Computed values

Q: What does r²SCAN give for Th2NiTe6 (Pm, no. 6)?
A: The volume is 31.1 Å³ per atom.

Q: What does r²SCAN give for Al3Hf3C (Fd-3m, no. 227)?
A: The volume is 16.4 Å³ per atom.

Q: What does r²SCAN give for TmHO (Pnma, no. 62)?
A: The volume is 11.7 Å³ per atom.

Q: What does r2SCAN+rVV10 give for Bi2Tl (P6/mmm, no. 191)?
A: The volume is 31.2 Å³ per atom.

Task: estimate the r²SCAN result for AuLiGe2Cl6 (R-3, no. 148).
Answer: volume 27.9 Å³ per atom

Q: What does r²SCAN give for SnGaNaO4 (Pnma, no. 62)?
A: The volume is 11.0 Å³ per atom.

Q: What does r²SCAN give for Ni2ZnGa (Pmm2)?
A: The volume is 13.9 Å³ per atom.

Task: estimate the r2SCANh result for LiHfO5As (Pnma, no. 62).
Answer: volume 12.5 Å³ per atom

Task: estimate the r2SCAN+U result for V2TiMgO8 (P-1, no. 2).
Answer: volume 11.7 Å³ per atom

Q: What does r²SCAN give for Po2Te (P-3m1)?
A: The volume is 35.6 Å³ per atom.

Task: estimate the HSE06 result for Be2Zn3S5 (Cm, no. 8).
Answer: volume 17.5 Å³ per atom

Task: estimate the r²SCAN result for SrO3 (Aea2, no. 41).
Answer: volume 14.2 Å³ per atom

Q: What does r2SCAN+rVV10 give for AuHgTe5 (R3m, no. 160)?
A: The volume is 27.8 Å³ per atom.

In experiments on Y2S3 (P21/m), the volume is 23.57 Å³/atom (293 K, diffraction).
Q: What does r²SCAN give for Y2S3 (P63/m)?
A: The volume is 29.8 Å³ per atom.

Task: estimate the r²SCAN result for Chevrel phase Mo6NaS8.
Answer: volume 18.6 Å³ per atom

Q: What does r²SCAN give for HfScN2 (P4/nmm, no. 129)?
A: The volume is 11.4 Å³ per atom.

Task: estimate the r²SCAN result for CuCaLiSiS4 (Pc, no. 7).
Answer: volume 20.3 Å³ per atom

Q: What does r2SCAN+rVV10 give for Hf4AlSe8 (F-43m, no. 216)?
A: The volume is 23.5 Å³ per atom.

Q: What does r2SCAN+rVV10 give for ZnPrRbS3 (Pnma, no. 62)?
A: The volume is 25.0 Å³ per atom.

Task: estimate the r²SCAN result for ZnMgLi5As3 (P3m1, no. 156).
Answer: volume 16.8 Å³ per atom

Q: What does LDA give for ZrScLaBaO6 (C2/m, no. 12)?
A: The volume is 13.4 Å³ per atom.

Task: estimate the r²SCAN result for Zn2LaSi2 (I4/mmm, no. 139).
Answer: volume 18.6 Å³ per atom

Q: What does HSE06+D3 give for AsCl2F (Pnma, no. 62)?
A: The volume is 24.6 Å³ per atom.

Q: What does HSE06 give for Hf7TiO16 (P1)?
A: The volume is 11.1 Å³ per atom.

Task: estimate the r2SCAN+rVV10 result for YLa3Sb4Te4 (Cm, no. 8).
Answer: volume 30.4 Å³ per atom

Q: What does r2SCAN+U give for Mg9CuO10 (C2/m, no. 12)?
A: The volume is 9.3 Å³ per atom.

Task: estimate the r²SCAN result for CuGe2P3 (Cc, no. 9).
Answer: volume 19.1 Å³ per atom

Q: What does r²SCAN give for NbTiGe4 (F222, no. 22)?
A: The volume is 16.0 Å³ per atom.

Q: What does r2SCAN+rVV10 give for AlGeTe (R-3m, no. 166)?
A: The volume is 28.1 Å³ per atom.

Q: What does r²SCAN give for MoMg3O6 (R-3, no. 148)?
A: The volume is 10.8 Å³ per atom.

When ZnGeN2 (Pna21) is measured, the volume is 11.40 Å³/atom (diffraction).
Task: estimate the r²SCAN result for ZnGeN2 (I-42d).
Answer: volume 11.4 Å³ per atom

Q: What does r²SCAN give for Sc4NbN5 (I4/m)?
A: The volume is 11.1 Å³ per atom.